{"compound": "NiHgC6N6", "space_group": "Fm-3m", "system": "on the lattice of NiZnC6N6", "method": "GGA-PBEsol", "elastic constant C11 [GPa]": 166.2, "elastic constant C12 [GPa]": 69.98, "elastic constant C44 [GPa]": -10.08}
{"compound": "Zn3Sb2", "space_group": "C2/m", "system": "+2.4% biaxial strain in the (010) plane, other dimensions held", "method": "GGA-PBEsol", "energy relative to the unstrained cell [meV/atom]": 8.332, "mean in-plane stress, positive in tension [GPa]": 2.296}
{"compound": "Au2Pb", "space_group": "Fm-3m", "method": "BLYP", "density of states within about 0.2 eV of the Fermi level [states/eV per atom]": 0.432, "mean Fermi velocity [10⁵ m/s]": 7.349}
{"compound": "monoclinic S", "space_group": "P2_1/c", "measured": "S (Fddd): volume = 25.32 Å³/atom (diffraction)", "method": "r2SCAN+D3(BJ)", "volume [Å³/atom]": 25.2}
{"compound": "monoclinic ZrTiTe4", "space_group": "P2/m", "system": "under biaxial strain of +1.2% in the (100) plane", "measured": "ZrTiTe4 (P2/m): c = 6.55 Å (X-ray diffraction, on the paper's own axes)", "method": "r2SCAN+D3(BJ)", "lattice constant a [Å]": 6.555, "lattice constant b [Å]": 3.934, "lattice constant c [Å]": 6.818, "density [g/cm³]": 6.134, "mean distance to the nearest neighbour [Å]": 2.814, "shortest distance from Zr to its first shell of neighbours [Å]": 2.884}
{"compound": "tetragonal NbSe2", "space_group": "I4_1/a", "method": "HSE", "calculated smallest direct gap [eV]": 0.541}
{"compound": "monoclinic Sc3Ni4Zn2", "space_group": "C2/m", "method": "HISS+SOC", "calculated band gap [eV]": 0.00}
{"compound": "cubic Ne", "space_group": "Im-3m", "system": "under biaxial strain of +2% in the (001) plane", "measured": "unstrained Ne (Fm-3m): optical gap = 17.36 eV (n=1 exciton in VUV absorption)", "method": "HSE06+D3", "calculated smallest direct gap [eV]": 14.69, "energy relative to the unstrained cell [meV/atom]": 0.115, "mean in-plane stress, positive in tension [GPa]": -0.036}
{"compound": "rhombohedral SrHgS2O8", "space_group": "R-3", "method": "r²SCAN", "electron effective mass [m_e]": 0.90}
{"compound": "tetragonal Cd4S2SeTe", "space_group": "P-4m2", "method": "revTPSS", "electron effective mass [m_e]": 0.09}
{"compound": "TiPdGe", "space_group": "P-62m", "system": "+1.6% uniaxial strain along [0001]", "measured": "unstrained TiPdGe (P-62m): a = 6.603, c = 3.7 Å (293 K, diffraction)", "method": "r²SCAN", "lattice constant a [Å]": 6.556, "lattice constant c [Å]": 3.775, "density [g/cm³]": 8.044, "mean distance to the nearest neighbour [Å]": 2.558, "shortest distance from Ti to its first shell of neighbours [Å]": 2.713, "longest distance from Ti to its first shell of neighbours [Å]": 3.033}
{"compound": "trigonal InGa2Al3As6", "space_group": "P3m1", "system": "uniaxial strain ε = +1.6% along [11-20]", "method": "AK13", "electron effective mass [m_e]": 0.21}
{"compound": "monoclinic Pb4Cd2TeSSe4", "space_group": "C2", "system": "under biaxial strain of +1.6% in the (100) plane", "method": "M06-SX", "calculated smallest direct gap [eV]": 1.413}
{"compound": "triclinic C4H5BrN2O", "space_group": "P-1", "method": "HSE06+D3", "longest distance from C to its first shell of neighbours [Å]": 1.472}
{"compound": "Nb2Co3Ir", "space_group": "R-3m", "method": "r²SCAN", "density of states within about 0.2 eV of the Fermi level [states/eV per atom]": 1.472}
{"compound": "cubic Ge7Si", "space_group": "P-43m", "method": "GFN1-xTB (tight binding)", "Poisson's ratio (Hill average)": 0.291, "Vickers hardness (empirical estimate) [GPa]": 5.111, "longitudinal speed of sound in a polycrystal [km/s]": 4.976, "transverse speed of sound in a polycrystal [km/s]": 2.702, "elastic Debye temperature [K]": 311.1}
{"compound": "Pd3Fe", "space_group": "P63/mmc", "measured": "Pd3Fe (Pm-3m): band gap = 0 eV (a metal, no gap)", "method": "r2SCAN-L", "calculated band gap [eV]": 0.00}
{"compound": "akimotoite (MgSiO3)", "space_group": "R-3", "system": "under biaxial strain of +1.5% in the (11-20) plane", "measured": "unstrained MgSiO3 (R-3): volume = 8.75 Å³/atom (diffraction)", "method": "HSE", "volume [Å³/atom]": 8.9}
{"compound": "triclinic Fe2As2N3Br3", "space_group": "P1", "method": "MS0", "remark": "doubtful", "hole mass (harmonic mean over directions) [m_e]": 0.916}
{"compound": "orthorhombic TiWCo5CuAl4", "space_group": "Pmmm", "method": "MACE-MPA-0 (machine-learned potential)", "shear modulus (Hill average) [GPa]": 67.43, "Young's modulus (Hill average) [GPa]": 181.4, "Poisson's ratio (Hill average)": 0.345, "longitudinal speed of sound in a polycrystal [km/s]": 6.049, "transverse speed of sound in a polycrystal [km/s]": 2.940, "elastic Debye temperature [K]": 425.2}
{"compound": "Zr4NiGaN2", "space_group": "P-6m2", "method": "PET-OMat-S (machine-learned potential)", "bulk modulus [GPa]": 146}
{"compound": "rhombohedral IrIn6O12", "space_group": "R-3", "system": "uniaxial strain ε = -0.5% along [0001]", "method": "MACE-MPA-0+D3(BJ) (machine-learned potential)", "energy relative to the unstrained cell [meV/atom]": 0.148, "uniaxial stress, positive in tension [GPa]": -0.757}
{"compound": "ε-Ti2N", "space_group": "P42/mnm", "method": "SG4", "calculated band gap [eV]": 0.00}
{"compound": "orthorhombic C2N2Se3", "space_group": "Pnma", "method": "r2SCAN+D3(BJ)", "lowest optical phonon at the zone centre (negative if imaginary) [cm⁻¹]": 29.84}